Simulation summary

| Formula | Space group | System | lab value | Method | Remark | Formation energy [eV/atom] |
|---|---|---|---|---|---|---|
| GaPt2Ti | #194 | - | - | DFT (PBEsol) | - | -0.8 |
| Rb2SrZn2SeS3 | Cm | - | - | MACE-MPA-0 (machine-learned potential) | - | -1.2 |
| Zn2NiPd3 | #65 | - | - | PET-OMat-S (machine-learned potential) | - | -0.4 |
| BiTeS | #12 | - | - | rMS-RPBEl | doubtful: it includes the strain energy of another functional's geometry | -0.1 |
| Ca5Bi2O2 | P4/mmm | - | - | DFT (PBEsol) | - | -1.8 |
| Ti4EuBa3O10 | #139 | - | - | HSE06 hybrid DFT | doubtful: it includes the strain energy of another functional's geometry | -2.9 |
| Os2SrO6 | #162 | - | - | vdW-DF | doubtful: it includes the strain energy of another functional's geometry | -1.7 |
| Pb5SSe2Te2 | #107 | - | - | GAM | doubtful: it includes the strain energy of another functional's geometry | -0.3 |
| Pt4TiSe5Te5 | #156 | - | - | rVV10 | - | -0.4 |
| MoHf2Si2 | #127 | - | - | PET-MAD-S 1.6 (machine-learned potential) | - | -0.8 |
| Sn3TeSe8 | #166 | - | - | r2SCAN meta-GGA | doubtful: it includes the strain energy of another functional's geometry | -0.3 |
| GeSiO4 | #7 | - | - | DFT (PBEsol) | - | -2.3 |
| CuAl2-type NiTa2 | - | - | - | mBEEF | doubtful: it includes the strain energy of another functional's geometry | -0.2 |
| Ni2ScGe2 | #139 | - | - | r2SCAN meta-GGA | - | -0.6 |
| Cu6LaSi2 | #123 | - | - | OFR2 | doubtful: it includes the strain energy of another functional's geometry | -0.3 |
| TiMoGe | Pnma | - | - | DFT-LDA | doubtful: it includes the strain energy of another functional's geometry | -0.5 |
| Ti2ScN3 | #71 | - | - | PET-MAD-S 1.6 (machine-learned potential) | - | -2.1 |
| Mg4Sc3Ag | P4/mmm | - | - | SOGGA | doubtful: it includes the strain energy of another functional's geometry | -0.1 |
| Li16AuCu3 | #87 | - | - | r2SCAN meta-GGA | - | 0.0 |
| Na3Ca2TaO6 | Fddd | - | - | DFT (PBEsol) | - | -2.6 |
| rubidium triiodide | #62 | - | formation enthalpy = -346.4 kJ/mol (298.15 K, National Bureau of Standards evaluation of solid-state cell and decomposition-pressure data) | r²SCAN+D4+SOC | doubtful: it includes the strain energy of another functional's geometry | -1.2 |
| Y3Sb2Te | #164 | - | - | PET-OMat-S (machine-learned potential) | - | -1.3 |
| Sn3Ca12SiO4 | #229 | - | - | r2SCAN meta-GGA | - | -1.8 |
| Al3Cu2NiHfSc2 | #38 | - | - | optB86b-vdW | doubtful: it includes the strain energy of another functional's geometry | -0.5 |
| PdRh2La2 | #127 | - | - | rev-vdW-DF2 | doubtful: it includes the strain energy of another functional's geometry | -0.6 |
| strontium yttrium oxide | #63 | - | - | DFT-LDA | doubtful: it includes the strain energy of another functional's geometry | -3.7 |
| Ag3YLa2Mg3 | #38 | - | - | HSE06 hybrid DFT | doubtful: it includes the strain energy of another functional's geometry | -0.3 |
| Ga2Se5 | #12 | - | - | rVV10 | - | -0.4 |
| romarchite (tin monoxide) | - | free-standing 2D crystal, 1 layer thick | - | SevenNet-0 (machine-learned potential) | doubtful: it includes the strain energy of another functional's geometry | -1.3 |
| Ni3Nb2Si | #194 | - | - | PET-OMat-S (machine-learned potential) | - | -0.5 |
| PtSn2NbTe4Se4 | #10 | - | - | rev-vdW-DF2 | - | -0.3 |
| AcCuTeO6 | P312 | - | - | MACE-MPA-0 (machine-learned potential) | - | -1.8 |